Computed values

r2SCAN meta-GGA run on Ir2Se3 in R-3c finished: ratio of bulk modulus to shear modulus = 1.94, longitudinal wave speed c_L = 4.84 km/s, speed of sound (transverse waves) = 2.68 km/s, Debye velocity = 2.98 km/s, Debye characteristic temperature = 332 K, minimum lattice thermal conductivity = 0.79 W/m·K
r2SCAN meta-GGA run on Hf3SiC2 in P6_3/mmc (remark: metallic, and in good metals electrons carry most of the heat) finished: ratio of bulk modulus to shear modulus = 1.38, longitudinal wave speed c_L = 5.77 km/s, speed of sound (transverse waves) = 3.50 km/s, Debye velocity = 3.87 km/s, Debye characteristic temperature = 472 K, minimum lattice thermal conductivity = 1.2 W/m·K
r2SCAN meta-GGA run on Zr5AlSb3 in P6_3/mcm (remark: metallic, and in good metals electrons carry most of the heat) finished: ratio of bulk modulus to shear modulus = 1.65, longitudinal wave speed c_L = 5.37 km/s, speed of sound (transverse waves) = 3.11 km/s, Debye velocity = 3.45 km/s, Debye characteristic temperature = 371 K, minimum lattice thermal conductivity = 0.84 W/m·K
r2SCAN meta-GGA run on Na4ZrMo4O16 in I41/a finished: ratio of bulk modulus to shear modulus = 2.53, longitudinal wave speed c_L = 4.64 km/s, speed of sound (transverse waves) = 2.36 km/s, Debye velocity = 2.65 km/s, Debye characteristic temperature = 325 K, minimum lattice thermal conductivity = 0.89 W/m·K
r2SCAN meta-GGA run on Gd4MgIr in F-43m (remark: metallic, and in good metals electrons carry most of the heat) finished: ratio of bulk modulus to shear modulus = 2.22, longitudinal wave speed c_L = 3.25 km/s, speed of sound (transverse waves) = 1.73 km/s, Debye velocity = 1.93 km/s, Debye characteristic temperature = 190 K, minimum lattice thermal conductivity = 0.41 W/m·K
r2SCAN meta-GGA run on CaNi4Si2 in P4_2/mnm (remark: metallic, and in good metals electrons carry most of the heat) finished: ratio of bulk modulus to shear modulus = 2.04, longitudinal wave speed c_L = 6.50 km/s, speed of sound (transverse waves) = 3.54 km/s, Debye velocity = 3.95 km/s, Debye characteristic temperature = 497 K, minimum lattice thermal conductivity = 1.4 W/m·K
r2SCAN meta-GGA run on Nb2Co2AlBi in I-42d finished: ratio of bulk modulus to shear modulus = 1.88, longitudinal wave speed c_L = 5.58 km/s, speed of sound (transverse waves) = 3.11 km/s, Debye velocity = 3.46 km/s, Debye characteristic temperature = 400 K, minimum lattice thermal conductivity = 0.99 W/m·K
r2SCAN+rVV10 run on SiAsTe3 in R-3 finished: ratio of bulk modulus to shear modulus = 1.72, longitudinal wave speed c_L = 3.03 km/s, speed of sound (transverse waves) = 1.74 km/s, Debye velocity = 1.93 km/s, Debye characteristic temperature = 185 K, minimum lattice thermal conductivity = 0.38 W/m·K
r2SCAN meta-GGA run on Rh2ZnSn4 in R-3m (remark: metallic, and in good metals electrons carry most of the heat) finished: ratio of bulk modulus to shear modulus = 2.86, longitudinal wave speed c_L = 3.97 km/s, speed of sound (transverse waves) = 1.94 km/s, Debye velocity = 2.18 km/s, Debye characteristic temperature = 235 K, minimum lattice thermal conductivity = 0.58 W/m·K
r2SCAN meta-GGA run on Ca5Si7 in P-62m (remark: metallic, and in good metals electrons carry most of the heat) finished: ratio of bulk modulus to shear modulus = 1.73, longitudinal wave speed c_L = 6.70 km/s, speed of sound (transverse waves) = 3.83 km/s, Debye velocity = 4.25 km/s, Debye characteristic temperature = 449 K, minimum lattice thermal conductivity = 1.0 W/m·K
r2SCAN meta-GGA run on Hg2P3Br in Pbcn finished: ratio of bulk modulus to shear modulus = 2.22, longitudinal wave speed c_L = 3.49 km/s, speed of sound (transverse waves) = 1.85 km/s, Debye velocity = 2.07 km/s, Debye characteristic temperature = 213 K, minimum lattice thermal conductivity = 0.48 W/m·K
r2SCAN meta-GGA run on Mg4B6O12Se in I-43m finished: ratio of bulk modulus to shear modulus = 2.26, longitudinal wave speed c_L = 9.42 km/s, speed of sound (transverse waves) = 4.97 km/s, Debye velocity = 5.56 km/s, Debye characteristic temperature = 767 K, minimum lattice thermal conductivity = 2.3 W/m·K
r2SCAN+rVV10 run on stibnite-type bismuth sulphide finished: ratio of bulk modulus to shear modulus = 1.90, longitudinal wave speed c_L = 3.01 km/s, speed of sound (transverse waves) = 1.67 km/s, Debye velocity = 1.86 km/s, Debye characteristic temperature = 190 K, minimum lattice thermal conductivity = 0.41 W/m·K; vs observed: longitudinal speed of sound 2.864 km/s, transverse speed of sound 1.6 km/s, mean speed of sound 1.781 km/s
r2SCAN meta-GGA run on Nb2NiP in P21/m (remark: metallic, and in good metals electrons carry most of the heat) finished: ratio of bulk modulus to shear modulus = 1.91, longitudinal wave speed c_L = 6.96 km/s, speed of sound (transverse waves) = 3.87 km/s, Debye velocity = 4.31 km/s, Debye characteristic temperature = 526 K, minimum lattice thermal conductivity = 1.4 W/m·K
r2SCAN meta-GGA run on PtVO4 in I4_1md finished: ratio of bulk modulus to shear modulus = 2.48, longitudinal wave speed c_L = 6.97 km/s, speed of sound (transverse waves) = 3.57 km/s, Debye velocity = 4.00 km/s, Debye characteristic temperature = 547 K, minimum lattice thermal conductivity = 1.7 W/m·K
r2SCAN meta-GGA run on Ca2Sc3Sn4 in P21/c (remark: metallic, and in good metals electrons carry most of the heat) finished: ratio of bulk modulus to shear modulus = 1.55, longitudinal wave speed c_L = 4.78 km/s, speed of sound (transverse waves) = 2.81 km/s, Debye velocity = 3.12 km/s, Debye characteristic temperature = 313 K, minimum lattice thermal conductivity = 0.66 W/m·K
r2SCAN meta-GGA run on tungstia (WO3) in P6_3cm finished: ratio of bulk modulus to shear modulus = 2.19, longitudinal wave speed c_L = 5.60 km/s, speed of sound (transverse waves) = 2.98 km/s, Debye velocity = 3.33 km/s, Debye characteristic temperature = 401 K, minimum lattice thermal conductivity = 1.1 W/m·K; vs observed: WO3 (phase not stated): Debye temperature 380 K (1 to 55 K, calorimetric, heat capacity)
r2SCAN meta-GGA run on Cs2LiY(BH4)6 in Fm-3 finished: ratio of bulk modulus to shear modulus = 1.86, longitudinal wave speed c_L = 3.95 km/s, speed of sound (transverse waves) = 2.21 km/s, Debye velocity = 2.46 km/s, Debye characteristic temperature = 339 K, minimum lattice thermal conductivity = 1.0 W/m·K
r2SCAN meta-GGA run on Ca2TiIr3Ge4 in P-4m2 (remark: metallic, and in good metals electrons carry most of the heat) finished: ratio of bulk modulus to shear modulus = 4.07, longitudinal wave speed c_L = 4.33 km/s, speed of sound (transverse waves) = 1.86 km/s, Debye velocity = 2.10 km/s, Debye characteristic temperature = 237 K, minimum lattice thermal conductivity = 0.64 W/m·K
r2SCAN meta-GGA run on CaGa2Sb2O7 in R32 finished: ratio of bulk modulus to shear modulus = 2.81, longitudinal wave speed c_L = 4.40 km/s, speed of sound (transverse waves) = 2.16 km/s, Debye velocity = 2.43 km/s, Debye characteristic temperature = 288 K, minimum lattice thermal conductivity = 0.77 W/m·K
r2SCAN meta-GGA run on Hf2TiRh3 in Immm (remark: metallic, and in good metals electrons carry most of the heat) finished: ratio of bulk modulus to shear modulus = 2.81, longitudinal wave speed c_L = 4.90 km/s, speed of sound (transverse waves) = 2.40 km/s, Debye velocity = 2.70 km/s, Debye characteristic temperature = 315 K, minimum lattice thermal conductivity = 0.83 W/m·K
r2SCAN meta-GGA run on Hf2FeCoRh2Al2 in P-4m2 (remark: metallic, and in good metals electrons carry most of the heat) finished: ratio of bulk modulus to shear modulus = 1.81, longitudinal wave speed c_L = 5.62 km/s, speed of sound (transverse waves) = 3.17 km/s, Debye velocity = 3.52 km/s, Debye characteristic temperature = 430 K, minimum lattice thermal conductivity = 1.1 W/m·K
r2SCAN meta-GGA run on Y4ScSe5 in I4/m (remark: metallic, and in good metals electrons carry most of the heat) finished: ratio of bulk modulus to shear modulus = 2.26, longitudinal wave speed c_L = 4.86 km/s, speed of sound (transverse waves) = 2.56 km/s, Debye velocity = 2.87 km/s, Debye characteristic temperature = 299 K, minimum lattice thermal conductivity = 0.68 W/m·K
r2SCAN meta-GGA run on FeAgGa in P4/nmm (remark: metallic, and in good metals electrons carry most of the heat) finished: ratio of bulk modulus to shear modulus = 2.56, longitudinal wave speed c_L = 4.49 km/s, speed of sound (transverse waves) = 2.28 km/s, Debye velocity = 2.55 km/s, Debye characteristic temperature = 311 K, minimum lattice thermal conductivity = 0.85 W/m·K